Computed values

Formula	Space group	Case	Theory	Result	observed
MgCdTe2	I-42d, tetragonal	-	DFT (r2SCAN)	ρ 4.72 g/cm3; E_compound − E_competing phases 2 meV per atom; cohesive energy per atom 2.64 eV/atom	-
Zn7HfPO4N5	Cc	-	hybrid DFT (HSE06)	calculated energy gap 2.57 eV	-
Ba4SiTeSe	I2_12_12_1, orthorhombic	-	r²SCAN+rVV10	net spin moment 0.00 Bohr magnetons per atom	-
Na2LiBa4AgTe4F4	P222, orthorhombic	-	hybrid DFT (HSE06)	calculated min. direct gap 3.27 eV; calculated energy gap including spin-orbit interaction 3.03 eV	-
Pd2IrTe3	Pnma, orthorhombic	-	DFT (r2SCAN)	shear modulus G 22 GPa; tensile modulus 61 GPa	-
Na4Zn3S5(011) slab	Pnma, orthorhombic	-	DFT (r2SCAN)	surface energy 0.50 J m-2	-
BaGe3O7	P2_1, monoclinic	-	hybrid DFT (HSE06)	net spin moment 0.00 Bohr magnetons per atom	-
perovskite-type RbTaO3	-	-	hybrid DFT (HSE06)	volume 13.1 Å3/atom	RbTaO3 (C2/m): volume 16.53 Å³/atom (diffraction)
Tl2Mg11Cd4Te16	Cm, monoclinic	-	DFT (r2SCAN)	calculated min. direct gap 2.17 eV	-
TiTa2Si6	C222, orthorhombic	-	r²SCAN+rVV10	compression modulus 184 GPa	-
2H-YCuO2	P63/mmc	-	DFT (r2SCAN)	volume 15.3 Å3/atom	-
BiInF8	C2	-	HSE06+D3	calculated energy gap 3.60 eV	-
Ag16PdTa15O47F	P1	-	r²SCANh	ρ 9.18 g/cm3; E_compound − E_competing phases 17 meV per atom	-
Ti6TaSnO(101) slab	Pmn2_1, orthorhombic	-	DFT (r2SCAN)	surface energy 1.93 J m-2	-
Ni7CrNb16O48	C2, monoclinic	-	r²SCAN+U	shear modulus G 75 GPa; tensile modulus 194 GPa	-
CePt8	R32, rhombohedral	neutral platinum vacancy (V(Pt))	DFT (r2SCAN)	total magnetic moment change ΔM upon vacancy formation 0.00 μ_B	-
SrCu2HfO4	P2/c, monoclinic	-	hybrid DFT (HSE06)	calculated energy gap 3.64 eV	-
RbPbBr3	Cmcm, orthorhombic	-	hybrid DFT (HSE06)	calculated energy gap 3.55 eV	-
K8Sn4(AsO3)(AsO4)7	P3, trigonal	no spin	DFT (r2SCAN)	formation energy -1.72 eV/atom	-
Na6Mg(SO4)4	P1	-	hybrid DFT (HSE06)	calculated energy gap 7.32 eV	-
ThSn2S4	P2/c, monoclinic	-	HSE06+D3	net spin moment 0.00 Bohr magnetons per atom	-
GaTeCl	Pnnm, orthorhombic	-	DFT (r2SCAN)	compression modulus 16 GPa	-
BaHf15O31(10-1) slab	P1, triclinic	-	DFT (r2SCAN)	surface energy 1.18 J m-2	-
Ca2AlSbO6	R-3, rhombohedral	-	hybrid DFT (HSE06)	calculated min. direct gap 5.23 eV; calculated energy gap including spin-orbit interaction 5.08 eV	-